Simulation summary

intermetallic Fe3Ga (Immm, No. 71), uniaxial [010] strain of +1% | SCAN | mean density of states in a window of roughly ±0.2 eV centred on EF: 0.483 states/eV per atom | average Fermi velocity: 4.618 10⁵ m/s | near-EF spin polarization: -32.49 % | largest single-site spin moment (m_max): 2.636 μ_B; vs observed: unstrained Fe3Ga (Fm-3m): ordered moment 1.7 μB (for Fe)